First-principles data

compound & symmetry & system & experiment & functional & volume [Å³ per atom] \\
\hline
trigonal CuTe2Y & P-3m1 & - & - & DFT (r2SCAN) & 26.1 \\
rhombohedral HgSe2Te3Zn4 & R3m & +2.4% strain applied along the [11-20] axis & - & Stillinger-Weber (force field) & 27.1 \\
tetragonal PtV & P4/mmm & - & volume 14.08 Å³/atom (diffraction) & DFT (r2SCAN) & 14.0 \\
Cd5S4Se & R3m & at 4 GPa & - & PET-OMat-S (machine-learned potential) & 25.1 \\
monoclinic Ge3Si4Sn & Pm & - & - & DFT (r2SCAN) & 22.7 \\
tetragonal NiTiZr2 & P4/mmm & - & - & PET-OMat-S (machine-learned potential) & 18.2 \\
AuCuIn2Te4 & I-42m & - & - & PET-OMAD-S+D3(BJ) (machine-learned potential) & 30.1 \\
orthorhombic Al2Cu & Cmcm & - & Al2Cu (I4/mcm): volume 14.96 Å³/atom (diffraction) & BEEF-vdW & 14.8 \\
monoclinic AsMg2Sb3Sr4 & Cm & - & - & PET-MAD-S 1.6 (machine-learned potential) & 32.8 \\
BaAuAs & P-6m2 & - & - & DFT (LDA) & 26.1 \\
orthorhombic SnTiW2 & Ama2 & - & - & DFT (r2SCAN) & 16.8 \\
CsRbGe2F6 & Pm & - & - & WC & 21.1 \\